{"compound": "Au", "space_group": "Fm-3m", "method": "LDA", "N(E) within ~0.2 eV of E_F [states/eV per atom]": 0.292, "⟨v_F⟩ [10⁵ m/s]": 13.19, "Drude plasma energy ħω_p averaged over directions [eV]": 8.796, "direction-averaged resistivity scaling figure of merit (ρ_0λ) [10⁻¹⁶ Ω m²]": 8.496, "expt.": "plasma energy 9.03 eV (Drude fit by eye to infrared optical constants)"}
{"compound": "BGa3P4", "space_group": "No. 115", "system": "(001) biaxial strain, ε_∥ = +2.25%, ε_⊥ = 0", "method": "LDA", "lowest Γ-point phonon frequency excluding acoustic modes (imaginary reported as negative) [cm-1]": 89.21}
{"compound": "BaCO3", "space_group": "R3m", "method": "rev-vdW-DF2", "cell volume per atom [Å3/atom]": 15, "expt.": "BaCO3 (Pnma): volume 15.19 Å³/atom (diffraction)"}
{"compound": "CdO8Zn3", "space_group": "No. 148", "method": "WC", "remark": "doubtful: it includes the strain energy of another functional's geometry", "energy of mixing ΔE_mix (reference states: ZnO2 and CdO2, both in space group Pa-3) [meV atom⁻¹]": 20.13}
{"compound": "BaBi10Sr", "space_group": "No. 12", "method": "r2SCAN", "remark": "doubtful: it relaxed to a cell whose proportions differ from the given one's by over 8%", "N(E) within ~0.4 eV of E_F [states/eV per atom]": 0.425, "Γ-point frequency of the computational cell's topmost phonon branch [cm-1]": 128.5}
{"compound": "AgCuSn", "space_group": "No. 139", "method": "PET-OMAD-S (machine-learned potential)", "remark": "without LO-TO splitting", "highest Γ-point phonon frequency [cm-1]": 182}
{"compound": "ScPd2Si2", "space_group": "I4/mmm", "method": "r2SCAN", "lowest Γ-point phonon frequency excluding acoustic modes (imaginary reported as negative) [cm-1]": 84.74}
{"compound": "Y6In2GaP3", "space_group": "C2/m", "system": "+1% biaxial strain in the (010) plane, other dimensions held", "method": "r2SCAN", "average distance from each atom to its closest neighbor [Å]": 2.889, "shortest center-to-vertex distance in the Y coordination polyhedron [Å]": 2.778, "longest Y bond length in the first coordination shell [Å]": 3.225}